Calculated properties

KHg [No. 2], +1.5% biaxial strain in the (001) plane | DFT-PBEsol | near-Fermi-level density of states (DOS, window half-width ≈ 0.2 eV): 0.464 states/eV per atom | elastic strain energy: 0.943 meV per atom | mean in-plane stress σ∥ (positive = tensile): 0.275 GPa
LuOCl [P4/nmm] | hybrid DFT (HSE06) | calculated band gap: 5.99 eV
Fe3GaC [Pm-3m], spins ferromagnetic | DFT-PBE (remark: doubtful) | net spin moment: 0.74 μB/atom
Li₂NbBiO₆ [No. 146], -2.4% uniaxial strain along [1-100], other dimensions held | DFT-PBEsol | effective mass of electrons: 0.61 m_e
Sn₂CSi [No. 160], -0.5% biaxial strain in the (0001) plane | PET-OMAD-S (machine-learned potential) | volume per atom: 20.7 Å³ per atom
Sn2WSiO8 [R3m], at 2 GPa | HSEsol | calculated Eg^dir: 3.328 eV
WMo₂S₆ [No. 8], -0.75% uniaxial strain along [010] | PBE+D3(BJ) | elastic strain energy: 0.741 meV per atom | uniaxial stress (+ tensile, − compressive): -1.726 GPa
Si5C4Ge [Cm], +1.6% biaxial strain in the (001) plane | DFT-PBEsol | near-Fermi-level density of states (DOS, window half-width ≈ 0.2 eV): 0.096 states/eV per atom | mean in-plane stress σ∥ (positive = tensile): 5.175 GPa
YInN₂ [No. 156] | DFT (r2SCAN) (remark: doubtful) | reciprocal of the direction-averaged inverse hole effective mass: 1.652 m_e
manganese telluride [No. 63] | DFT-PBE | near-Fermi-level density of states (DOS, window half-width ≈ 0.4 eV): 0.657 states/eV per atom | maximum atom-resolved spin moment: 3.550 μ_B; vs expt.: MnTe (P63/mmc): ordered moment 4.35 μB (single crystal, for Mn, single-crystal neutron diffraction at 90 K)
K₂TaNbO₆ [No. 160], +2.25% biaxial strain in the (0001) plane, other dimensions held | DFT-PBE | effective mass of electrons: 1.23 m_e
KBiO₂ [No. 99] | PBE+D3(BJ) (remark: doubtful: the cell is unstable against strain in DFT) | second-order elastic constant C11: 51.42 GPa | second-order elastic constant C12: 103.1 GPa | second-order elastic constant C13: 24.76 GPa | second-order elastic constant C33: 33.75 GPa | second-order elastic constant C44: 24.15 GPa
MoW₃ [No. 10] | DFT-PBEsol (remark: doubtful: it includes the strain energy of another functional's geometry) | E_form: 0.01 eV per atom
Co₄AgPdSn₂ [No. 160] | DFT-PBEsol | volume per atom: 14.2 Å³ per atom
Sc3GaN4 [R-3m] | DFT-PBEsol (remark: without LO-TO splitting) | highest phonon wavenumber at q = 0 (without LO–TO splitting): 661 cm^-1
Pb2HfZrO6 [P4/mmm] | DFT-PBEsol (remark: doubtful) | reciprocal of the direction-averaged inverse hole effective mass: 0.469 m_e
bismuth indate [No. 12] | optB86b-vdW | reciprocal of the direction-averaged inverse hole effective mass: 0.951 m_e
KPb₂O₆I [No. 225] | DFT-PBE | calculated Eg^dir: 2.218 eV
Ga₂NP [No. 187], on the lattice of Al2NP | DFT-PBEsol (remark: doubtful) | near-Fermi-level density of states (DOS, window half-width ≈ 0.2 eV): 0.069 states/eV per atom
SnGeS₄ [No. 164], +1.12% shear strain between [11-20] and [0001] | vdW-DF-cx (remark: doubtful) | effective mass of electrons: 0.38 m_e
Ta₄NbN₅ [No. 187] | DFT-PBEsol | volume per atom: 10.7 Å³ per atom
GeSi₃ [No. 156], at 8 GPa | Tersoff (force field) | volume per atom: 19.2 Å³ per atom
ScTiN₂ [No. 164] | PET-OMat-S (machine-learned potential) | volume per atom: 10.5 Å³ per atom
Ta₄Co₇Cu [No. 12] | SCAN | volume per atom: 12.3 Å³ per atom